[PBE] As2Br2ClI3, ultrathin sheet (remark: doubtful): ionization energy = 6.4 eV
[PBE+D3(BJ)] MoTaP2Cl2 (space group P-6m2, hexagonal), at 2 GPa: density of states within about 0.2 eV of the Fermi level = 0.646 states/eV per atom
[r²SCAN] AlIn3O6 (space group R3, rhombohedral): mean electron effective mass = 0.24 m_e
[MACE-MPA-0 (machine-learned potential)] CoMgO2 (space group P3m1, trigonal) (remark: not the ground state): elastic constant C44 = 50.28 GPa, Poisson's ratio (Hill average) = 0.336, longitudinal speed of sound in a polycrystal = 7.134 km/s, transverse speed of sound in a polycrystal = 3.543 km/s, elastic Debye temperature = 513.3 K
[MACE-MPA-0+D3(BJ) (machine-learned potential)] wurtzite AlSb (space group P63mc) (remark: without LO-TO splitting): highest zone-center phonon frequency = 294 cm-1; vs measured: AlSb (F-43m): highest zone-centre phonon 319 cm⁻¹ (infrared reststrahlen reflectivity)
[PBEsol] TiZrMg4O8 (space group C2/m, monoclinic), +1.5% uniaxial strain along [001]: calculated band gap = 3.0 eV
[PET-OMat-S (machine-learned potential)] Ca3Mg3N4 (space group P2/m): formation energy = -0.7 eV/atom
[PBE] cubic perovskite barium metatitanate, started as Pm-3m: volume = 13 Å³/atom; vs measured: volume 13.14 Å³/atom (298 K, diffraction)
[PBEsol] AsVSe4, sheet: mean distance to the nearest neighbour = 2.466 Å, height between the outermost atoms = 3.246 Å, lattice constant a = 3.274 Å, lattice constant b = 6.245 Å, mean distance from the V site to its 6 nearest neighbours = 2.462 Å
[PET-OMat-S (machine-learned potential)] V8NiCo3 (space group Pm-3m, cubic): lowest optical phonon at the zone centre (negative if imaginary) = -56.53 cm⁻¹
[MACE-MPA-0 (machine-learned potential)] sigma-phase AlTa2, -0.5% uniaxial strain along [110]: volume = 17 Å³/atom
[PET-OMat-S (machine-learned potential)] Sc4YN5 (space group Immm, orthorhombic), -3% biaxial strain in the (001) plane: energy relative to the unstrained cell = 30.42 meV/atom, mean in-plane stress, positive in tension = -13.89 GPa